Computed values

TiCoNi2Al2 (space group P3m1), +1% biaxial strain in the (0001) plane; EAM (force field); volume: 13.9 Å³/atom
IrPt (space group Cmmm); r²SCAN; formation energy: 0.21 eV/atom
cinnabar HgTe, at 2 GPa; MACE-MPA-0 (machine-learned potential); volume: 31.0 Å³/atom; vs experiment: HgTe (F-43m) at ambient pressure: volume = 33.70 Å³/atom (diffraction)
Cd3S2Se (space group Cm); GGA-PBEsol; volume: 25.9 Å³/atom